1. Ca₂AuN (R3̄m): PBEsol+D3(BJ) atomic volume 19 Å³/atom [experimental value: Ca2AuN (Cmcm): volume 19.89 Å³/atom (diffraction)]
2. brownmillerite Sr2In2O5 (Ima2), +1.2% biaxial strain in the (100) plane: GGA-PBEsol strain energy 2.238 meV per atom, ⟨σ∥⟩ (tension positive) 1.923 GPa
3. HfVAl₆ (P4/mmm): PET-MAD-S 1.6 (machine-learned potential) VRH shear modulus G 100.9 GPa, Hill-averaged Young's modulus 235.5 GPa, second-order elastic constant C11 233.0 GPa, second-order elastic constant C12 86.16 GPa, second-order elastic constant C13 44.38 GPa, second-order elastic constant C33 246.8 GPa
4. ordered CoGa₀.₅Al₀.₅ (P4/mmm): GGA-PBEsol phonon-limited basal-plane resistivity at 300 K 5.126 μΩ-cm, phonon resistivity ρph parallel to c at T = 300 K 6.670 μΩ-cm, total EPC strength λ 0.087, electron mean free path at 300 K 40.23 nm
5. BeO (P4₂/mnm): r²SCAN calculated minimum vertical band gap 8.078 eV [experimental value: BeO (wurtzite, P63mc): band gap 10.6 eV]
6. Li₂GaVO₄ (I4̄): HSE magnetic moment per atom 0.2 μ_B/atom
7. Ru₂C (Pnnm), cell parameters taken from Co₂C: GGA-PBEsol (remark: without LO-TO splitting) ω_max(Γ) 981 cm⁻¹
8. Ba₅Mg (P6̄2m): HSE (remark: doubtful: it includes the strain energy of another functional's geometry) ΔHf 0.1 eV atom⁻¹
9. In2AlN3 (P-3m1), at 9 GPa: DD-r²SCANH calculated minimum vertical band gap 2.865 eV
10. CaBeSbH (P3m1): HSE (remark: doubtful: it includes the strain energy of another functional's geometry) ΔHf -0.6 eV atom⁻¹
11. YZrIn₂ (Fm3̄m): r²SCAN+D3(BJ)-ATM atomic volume 24 Å³/atom
12. Ta₄RhCu (Cmmm): MACE-MPA-0 (machine-learned potential) atomic volume 16 Å³/atom
13. HfZrIr₂As₂ (P4̄m2): PBEsol+U bulk modulus B0 174 GPa
14. MgCdSSe (R3m), -1.5% biaxial strain in the (0001) plane: r²SCAN (remark: without LO-TO splitting) ω_max(Γ) 320 cm⁻¹
15. Sr₂CoZnO₂Se₂ (P3m1): LC-ωPBE (remark: not the ground state) magnetic moment per atom 0.4 μ_B/atom
16. AuAlS₂ (Pccm): rVV10 direction-averaged hole mass mh (harmonic mean) 0.325 m_e, VRH shear modulus G 16.82 GPa, Hill-averaged Young's modulus 42.40 GPa, νH 0.260
17. CdPb₃SSeTe₂ (Cm): GGA-PBEsol direction-averaged hole mass mh (harmonic mean) 0.105 m_e, VRH shear modulus G 19.25 GPa, Hill-averaged Young's modulus 48.30 GPa, νH 0.254, polycrystalline longitudinal elastic wave velocity vl 2.782 km/s
18. TiTaNb₂ (F4̄3m): GGA-PBEsol (remark: without LO-TO splitting) ω_max(Γ) 213 cm⁻¹
19. Ba₂OTe (P4/nmm): GGA-PBEsol ΔHf -2.2 eV atom⁻¹
20. ordered Mg₀.₂₅Zn₀.₇₅S (Amm2): r²SCAN εs 8
21. Cs2ZnGeTe4 (I-42m): PET-OMat-S (machine-learned potential) ΔHf -0.6 eV atom⁻¹
22. Ca₃VO₄ (P2/c): HSE calculated minimum vertical band gap 3.334 eV, largest single-site spin moment (m_max) 2.426 μB
23. Mg₂SnSiN₄ (I4̄2m), ε_[100] = -1.5%, uniaxial: r²SCAN+D3(BJ) (remark: without LO-TO splitting) ω_max(Γ) 796 cm⁻¹
24. Hf4PtPd (P4/mmm): GGA-PBEsol in-plane ρ0 × λ (⊥ c) 11.65 10⁻¹⁶ Ω m², out-of-plane (c-axis) ρλ product 14.57 10⁻¹⁶ Ω m², νH 0.310, polycrystalline longitudinal elastic wave velocity vl 4.067 km/s, vt (polycrystal) 2.135 km/s, Debye temperature from elastic constants 267.2 K